Calculated properties

[PBEsol] Cr2Pt2SnSb in R3m (remark: not the ground state): density of states within about 0.2 eV of the Fermi level = 0.978 states/eV per atom, spin polarisation near the Fermi level = 56.81 %, largest spin moment on one atom = 2.969 μB
[PBE] Re2SSeTe2 in P3m1: density of states within about 0.2 eV of the Fermi level = 0.919 states/eV per atom
[r2SCAN] hexagonal ReB2, uniaxial strain ∥ [1-100]: -1%: density of states within about 0.2 eV of the Fermi level = 0.199 states/eV per atom, energy relative to the unstrained cell = 1.928 meV/atom, uniaxial stress, positive in tension = -6.629 GPa
[PBE] rock-salt HfC: density of states within about 0.2 eV of the Fermi level = 0.140 states/eV per atom, shear modulus (Hill average) = 186.6 GPa, Young's modulus (Hill average) = 444.5 GPa, elastic constant C11 = 508.9 GPa, elastic constant C12 = 105.5 GPa, elastic constant C44 = 177.1 GPa [experiment: shear modulus 193 GPa (300 K), Young's modulus 464 GPa, C11 500 GPa (B1 NaCl, 298 K), C12 114 GPa (B1 NaCl, 298 K), C44 180 GPa (B1 NaCl, 298 K)]
[PBE] Nb3TiN4 in P-6m2, -3% biaxial strain in the (0001) plane, other dimensions held: density of states within about 0.2 eV of the Fermi level = 0.316 states/eV per atom, energy relative to the unstrained cell = 47.58 meV/atom, mean in-plane stress, positive in tension = -25.20 GPa
[LDA] La3AlC in Pm-3m, +2.4% shear strain between [110] and [001]: density of states within about 0.2 eV of the Fermi level = 0.737 states/eV per atom, energy relative to the unstrained cell = 1.677 meV/atom, shear stress = 0.823 GPa
[r2SCAN] AlVAs2Br2 in I-4m2, +3% biaxial strain in the (001) plane, other dimensions held (remark: doubtful): density of states within about 0.2 eV of the Fermi level = 1.117 states/eV per atom
[PBEsol] CoFe in Pm-3m (remark: doubtful): density of states within about 0.2 eV of the Fermi level = 0.753 states/eV per atom
[WC] CdInNH2 in P-6m2: density of states within about 0.2 eV of the Fermi level = 0.321 states/eV per atom
[LAK] TaWMoNi in F-43m: density of states within about 0.2 eV of the Fermi level = 0.992 states/eV per atom, mean Fermi velocity = 3.072 10⁵ m/s
[PBE] Fe2N in P-31m: density of states within about 0.2 eV of the Fermi level = 0.982 states/eV per atom, spin polarisation near the Fermi level = -49.03 %, largest spin moment on one atom = 1.595 μB [experiment: Fe2N (Pbcn): ordered moment 0.06 μB (for Fe, average moment per Fe)]
[PBEsol] MnS in P63/mmc, at 15 GPa: density of states within about 0.2 eV of the Fermi level = 0.445 states/eV per atom, mean Fermi velocity = 2.717 10⁵ m/s, largest spin moment on one atom = 2.256 μB [experiment: MnS (α, Fm-3m) at ambient pressure: ordered moment 5 μB (for Mn, low temperature, neutron diffraction)]